{"compound": "Au1 O2 Y1", "space_group": "P6₃/mmc, #194", "method": "M08-SO", "computed bandgap energy [eV]": 5.97}
{"compound": "Pd7 Ti1", "space_group": "Fm3̄m, #225", "system": "+3% (001) biaxial strain, out-of-plane dimension fixed", "method": "GGA-PBEsol", "computed bandgap energy [eV]": 0.00}
{"compound": "KLi2SbSe3S", "space_group": "Cm", "method": "HSE", "computed bandgap energy [eV]": 2.42}
{"compound": "Al1 Pt3", "space_group": "R3̄m, #166", "method": "GGA-PBEsol", "computed bandgap energy [eV]": 0.00}
{"compound": "O8 Sn1 Sr6", "space_group": "Fm3̄m, #225", "method": "r2SCANh", "computed bandgap energy [eV]": 3.70}
{"compound": "Sb1 Se1 Te1", "space_group": "C2/m, #12", "method": "HSE", "computed bandgap energy [eV]": 0.52}
{"compound": "As2 In5 N2 P1", "space_group": "R3m, #160", "system": "+2.4% (0001) biaxial strain, out-of-plane dimension fixed", "method": "EV93", "computed bandgap energy [eV]": 0.00}
{"compound": "Au1 Ti1 Zn1", "space_group": "P3̄m1, #164", "system": "constrained to the TiRhZn lattice", "method": "HSE", "computed bandgap energy [eV]": 0.00}
{"compound": "Cu2 Mg1 S1 Si1 Te3", "space_group": "Cm, #8", "method": "HSE", "computed bandgap energy [eV]": 1.78}
{"compound": "Mg4 S1 Se3", "space_group": "Pm3̄m, #221", "system": "external pressure of 6 GPa", "method": "DD-PBE0", "computed bandgap energy [eV]": 3.04}
{"compound": "Ir1 Ni1 Ta10", "space_group": "P1̄, #2", "method": "HSE", "computed bandgap energy [eV]": 0.00}
{"compound": "AuRhO2", "space_group": "P63/mmc", "method": "PBEsol+U", "computed bandgap energy [eV]": 0.34}
{"compound": "Al1 As1 In3 P3", "space_group": "Cm, #8", "method": "HSE", "computed bandgap energy [eV]": 1.53}
{"compound": "Cl5 Cs2 Zn1", "space_group": "P4/mmm, #123", "method": "MS-B86bl", "computed bandgap energy [eV]": 0.00}
{"compound": "ZrGeTe", "space_group": "P4/nmm", "method": "HSE", "computed bandgap energy [eV]": 0.00, "observed": "band gap 0 eV (tetragonal ZrSiS-type (PbFCl-type), metallic, no gap)"}
{"compound": "elpasolite Cs₂AgSbCl₆", "method": "GGA-PBEsol", "computed bandgap energy [eV]": 1.12}